Computed values

C7H3F2N (space group P21/m) was studied in HSE06+D3(BJ), where its volume per atom equals 12 Å3/atom. In the lab, it shows a volume of 11.80 Å³/atom (172 K, diffraction). Within PET-OMat-S (machine-learned potential), Ta3Cu5 (space group Cmmm) (remark: doubtful: it relaxed to a cell whose proportions differ from the given one's by over 8%) is found to have a volume per atom of 14 Å3/atom. MgHf4Co5 (space group P4/mmm) was studied in GGA-PBEsol (remark: doubtful: two programs disagree under PBEsol), where its refractive index at 589 nm equals 3.396, its k (589 nm) equals 3.022, its refractive index at 193 nm equals 1.439 and its k (193 nm) equals 2.668. Within LDA, NbAuGa (space group P-6m2) is found to have a volume per atom of 16 Å3/atom.